First-principles data

Ca2MoO5 (space group C2), -0.75% biaxial strain in the (001) plane | DFT-r2SCAN | average volume per atom: 15.0 Å³/atom
Mg6Ni2Ag (space group P-3m1, no. 164) | MACE-MPA-0 (machine-learned potential) | average volume per atom: 17.7 Å³/atom
V5Se2S2 (space group C2/m, no. 12), ε_biax = +1.2% in the (001) plane | PET-OMat-S (machine-learned potential) | average volume per atom: 15.3 Å³/atom
Ag2Au6BiSb (space group C2, no. 5) | HISS | average volume per atom: 19.4 Å³/atom
Nb4FeIr3 (space group I4/mmm, no. 139) | DFT-HSE06 | average volume per atom: 15.3 Å³/atom
Rb2ZnSnTe4 (space group I-42m, no. 121), [001] axis strained uniaxially by -0.5% | SevenNet-l3i5 (machine-learned potential) | average volume per atom: 37.1 Å³/atom
Ti3IrCo2 (space group P-3m1) | DFT-PBEsol | average volume per atom: 13.4 Å³/atom
C10Cl8 (space group P2_1/c, no. 14) | HSE06+D3 | average volume per atom: 19.3 Å³/atom; vs experiment: volume 17.53 Å³/atom (100 K, diffraction)
Mn8Al (space group I4/mmm) | DFT-PBEsol | average volume per atom: 10.8 Å³/atom
Rb2VF4 (space group I4/mmm, no. 139), parallel magnetic moments | DFT (LDA) | average volume per atom: 15.8 Å³/atom
monoclinic ZnWO4 | SevenNet-0 (machine-learned potential) | average volume per atom: 11.6 Å³/atom; vs experiment: volume 11.07 Å³/atom (293 K, diffraction)
Li10SiP2Se12 (space group P4_2mc, no. 105), [100] axis strained uniaxially by +0.5% | DFT-HSE06 | average volume per atom: 22.5 Å³/atom